{"formula": "ZrTe2", "case": "2D sheet", "xc": "HSE06 hybrid DFT", "remark": "doubtful: this k-mesh is coarse for a metal", "electron work function [eV]": 4.71}
{"formula": "In", "case": "(111) film, about 9 Å thick, with Ag for the outermost In", "xc": "GGA-PBEsol", "mean nearest-neighbour distance [angstrom]": 2.920, "height difference Δz between the highest and lowest atoms [angstrom]": 6.066, "nearest-neighbour distance from a substitution site to the rest of the slab [angstrom]": 2.731}
{"formula": "ordered W0.5Mo0.5Se2", "sg": "Pmmn", "case": "2D sheet, 1 layer", "xc": "DFT-LDA", "calculated energy gap [eV]": 1.50, "experiment": "W0.5Mo0.5Se2 (monolayer, P63/mmc): optical gap 1.57 eV (monolayer, 300 K, photoluminescence)"}
{"formula": "In2GaAlP4", "sg": "I-4", "case": "neutral aluminum vacancy (V_Al), 32-atom cell, from the pure elements", "xc": "GGA-PBEsol", "formation energy [eV]": 4.73}
{"formula": "(110)-oriented MnCo surface", "sg": "Pm-3m", "case": "4.0 Å film", "xc": "r2SCAN meta-GGA", "remark": "doubtful", "electron work function [eV]": 4.34}
{"formula": "zinc-blende GaP", "case": "tellurium substitutional on phosphorus (Te_P), 1 in 16", "xc": "PBE+D3(BJ)", "calculated maximum gap around the Fermi energy [eV]": 1.367, "calculated gap between the highest occupied and lowest unoccupied levels [eV]": 0.000, "experiment": "undoped GaP (zincblende, F-43m): band gap 2.3 eV (300 K)"}
{"formula": "Hf8C5", "sg": "R-3m", "case": "neutral interstitial hydrogen (H_i), 26-atom cell", "xc": "r2SCAN meta-GGA", "maximum host-atom displacement [angstrom]": 0.020}
{"formula": "Pb3Ge8C", "sg": "Pm", "case": "phosphorus substitutional on germanium (P_Ge) (site 7 of 8), 12.5% P", "xc": "r2SCAN meta-GGA", "a [angstrom]": 9.022, "unit cell dimension b [angstrom]": 3.799, "lattice parameter c [angstrom]": 9.132, "⟨dNN⟩ (dopant site, 4-fold coordination) [angstrom]": 2.405, "relative change in mean atomic volume [%]": -2.607}
{"formula": "ordered Ge0.875Si0.125", "sg": "Amm2", "case": "neutral germanium on the silicon site (Ge_Si), 32-atom cell", "xc": "GGA-PBEsol", "average outward relaxation of the first-neighbor shell around the defect [angstrom]": 0.039, "maximum host-atom displacement [angstrom]": 0.042}
{"formula": "vacancy-ordered double perovskite Rb2PtCl6", "sg": "Fm-3m", "case": "neutral Rb vacancy, 36-atom cell", "xc": "GGA-PBE", "max. atomic spin moment ms [Bohr magnetons]": 0.091}
{"formula": "Ta2Si", "case": "film, in (101) orientation,, about 10 Å thick, with Zr for the outermost Si", "xc": "GGA-PBEsol", "electronic density of states near the Fermi level (within about 0.2 eV) [states/eV per atom]": 0.703}
{"formula": "ordered ZnS0.8Se0.2", "sg": "I-4", "case": "gallium substitutional on zinc (Ga_Zn) (next to 4 S), 1 in 15", "xc": "vdW-DF-cx", "net magnetic moment of the simulation cell (spin only) [Bohr magnetons]": 0.926, "max. atomic spin moment ms [Bohr magnetons]": 0.281}
{"formula": "(110)-oriented zinc-blende GaSb surface", "sg": "F-43m", "case": "8.6 Å film", "xc": "PET-OMat-S (machine-learned potential)", "surface formation energy [J/m2]": 0.45}
{"formula": "(100)-oriented Cu4Al3 surface", "sg": "C2/m", "case": "8.4 Å film", "xc": "r2SCAN meta-GGA", "electron work function [eV]": 4.45}
{"formula": "AgGaSeTe", "sg": "P3m1", "xc": "DFT-LDA", "remark": "doubtful: it includes the strain energy of another functional's geometry", "E_f [eV atom⁻¹]": -0.13}
{"formula": "layered perovskite K2NiF4", "case": "chromium substitutional on nickel (Cr_Ni), 1 in 4", "xc": "AM05", "remark": "doubtful: the moment doesn't fit the electron count, so bands are partly filled on this k-mesh", "net magnetic moment of the simulation cell (spin only) [Bohr magnetons]": 1.839, "max. atomic spin moment ms [Bohr magnetons]": 2.980}